When CuMo2O7 (P2/c) is calculated with DFT-HSE06, the net magnetic moment is 0.0 μB per atom.

When ZrPdGa2 (Pnma) is calculated with DFT-r2SCAN, the formation energy is -0.7 eV per atom.

When the (10-10) surface of Ti3C2As (P63/mmc) is calculated with DFT-r2SCAN, the work function is 4.4 eV.

We ran r²SCAN+rVV10 on the (010) surface of SnPO3F (P21/c) and found that its surface energy is 0.2 J/m².

When Mg3Al2Se6 (R3) is calculated with r²SCAN+rVV10, the shear modulus is 17 GPa and the Young's modulus is 45 GPa.

When Sr3Ga3N5 (P-1) is calculated with DFT-r2SCAN, the calculated band gap is 1.9 eV.

We ran DFT-HSE06 on MgCdSe2 (Pmn21) and found that its calculated band gap is 2.4 eV.

When the (101) Mg2Nb5O9 surface (P4/mmm) is calculated with DFT-r2SCAN (remark: perhaps lowered by a distortion), the surface energy is 0.5 J/m².

When Cs16ClF15 (Fm-3m) is calculated with DFT-r2SCAN, the formation energy is -2.7 eV per atom.

When Ca3CoRhO6 (R-3c) is calculated with DFT-r2SCAN (remark: the magnetic order is undecided), the net magnetic moment is 0.4 μB per atom. When it is measured, the saturation moment per atom is 0.3636 μB (in a saturating field, field-induced saturation magnetisation).

We ran DFT-HSE06 on Bi2WO6 (Aea2) and found that its calculated least direct gap is 3.55 eV, its density is 9.12 g/cm³ and its energy above competing phases is -37 meV/atom. In the lab, Bi2WO6 (Pca21) shows a density of 9.5 g/cm³.

We ran r²SCAN+rVV10 on the (0001) Sr2(CN2)F2 surface (P-3m1) and found that its surface energy is 0.5 J/m².

When a dilute Ti solute in Ir2B (P63/mmc) is calculated with DFT-r2SCAN, the heat of solution of Ti is -2.36 eV, the heat of solution of Ti at saturation is 0.91 eV and the change of volume by one atom of Ti is 0.9 Å³.

When Mn4Co3 (I4/mmm) is calculated with DFT-r2SCAN, the largest atomic moment is 3.28 μB, the magnetisation is 0.00 T, the size of the spin polarisation at Fermi level is 0.00 % and the lead of parallel spins over the best other order is -80 meV per magnetic atom.

When the (131) surface of FeCo6Al5 (Cmmm) is calculated with DFT-r2SCAN, the work function is 4.4 eV.

We ran DFT-r2SCAN on the (111) surface of LuNiO3 (Pnma) and found that its adsorption energy of H2O by r2SCAN is -1.40 eV, its adsorption energy of NH3 by r2SCAN is -1.42 eV and its adsorption energy of H2O less that of NH3 by r2SCAN is 0.020 eV.